Simulation summary

[DFT-r2SCAN] K2PtS2 [Immm], +3% biaxial strain in the (010) plane: a = 3.725 Å, cell length b = 6.962 Å, length of lattice vector c = 9.684 Å, crystal density = 4.461 g/cc, ⟨dNN⟩ = 2.757 Å, shortest center-to-vertex distance in the K coordination polyhedron = 3.298 Å [experiment: K2PtS2 (Immm): a = 3.59 Å (diffraction, on the paper's own axes)]
[DFT-r2SCAN] LuOH [R-3m]: V/N = 12 Å^3/atom
[DFT-r2SCAN] Ag3IrAu2 [P4/mmm]: ρ0 × λ (∥ c) = 24.18 10⁻¹⁶ Ω m²
[HSE06+BSE] SnSiO4 [Cmmm, no. 65], +2% biaxial strain in the (010) plane: n(589 nm) with excitonic effects = 2.004
[DFT-PBEsol] yttrium hafnium nitride YHfN [P-6m2, no. 187]: D(E) averaged from about 0.2 eV below to about 0.2 eV above EF = 0.421 states/eV per atom, Hill-averaged shear modulus GH = 76.54 GPa, isotropic Young's modulus in the Voigt–Reuss–Hill (VRH) scheme = 189.7 GPa, elastic stiffness coefficient c11 = 268.2 GPa, elastic stiffness coefficient c12 = 75.88 GPa, elastic stiffness coefficient c13 = 47.16 GPa
[DFT-PBEsol] Ba2ScAsO6 [Fm-3m, no. 225]: bulk modulus B0 = 160 GPa
[SevenNet-l3i5 (machine-learned potential)] LiCuSe [P-6m2]: min. optical phonon freq. at Γ (imag. as negative) = 52.94 cm^-1
[DFT-PBEsol] RaP2O6 [P-31m, no. 162], on the lattice of RaAs2O6: min. optical phonon freq. at Γ (imag. as negative) = 76.88 cm^-1, average electronic part of the relative permittivity = 3.447, polarization-averaged long-wavelength refractive index = 1.857, signed birefringence (nε − nω) = -0.105
[GFN1-xTB (tight binding)] 2H-niobium diselenide, +4.5% biaxial strain in the (0001) plane: V/N = 19 Å^3/atom [experiment: unstrained NbSe2 (P63/mmc): volume 21.44 Å³/atom (diffraction)]
[DFT-HSE06] TiTa3Si2 [Fmm2], +0.5% biaxial strain in the (001) plane: V/N = 16 Å^3/atom
[DFT-HSE06] potassium calcium yttrium fluoride KCaYF6 [P-6, no. 174]: formation energy from the elements = -3.9 eV/atom
[DFT (LDA)] cesium potassium sulfide CsK3S2 [P-4m2, no. 115] (remark: doubtful: it includes the strain energy of another functional's geometry): formation energy from the elements = -1.1 eV/atom
[DFT-r2SCAN] LiBC4N4 [P-43m]: ε(0) = 3
[DFT-PBEsol] AlGa3Sb2Bi2 [Fmm2]: D(E) averaged from about 0.4 eV below to about 0.4 eV above EF = 0.067 states/eV per atom, Hill-averaged shear modulus GH = 25.67 GPa, isotropic Young's modulus in the Voigt–Reuss–Hill (VRH) scheme = 65.09 GPa, frequency of the highest optical mode at Γ in the computed cell = 291.2 cm^-1, alloy formation enthalpy from the P-4m2 parent compounds Ga2SbBi and Al2SbBi = 3.530 meV atom⁻¹, isotropic Poisson ratio (VRH) = 0.268
[DFT-PBEsol] CdZn3Se2STe [Cm, no. 8]: Hill-averaged shear modulus GH = 22.79 GPa, isotropic Young's modulus in the Voigt–Reuss–Hill (VRH) scheme = 60.31 GPa, frequency of the highest optical mode at Γ in the computed cell = 279.5 cm^-1, alloy formation enthalpy from the Cm parent compounds CdZn3S3Te and CdZn3Se3Te = 2.392 meV atom⁻¹, isotropic Poisson ratio (VRH) = 0.323, longitudinal sound speed in the polycrystalline material = 4.032 km/s
[DFT-r2SCAN] L21 MnCo2Si, -1% biaxial strain in the (001) plane: min. optical phonon freq. at Γ (imag. as negative) = 268.9 cm^-1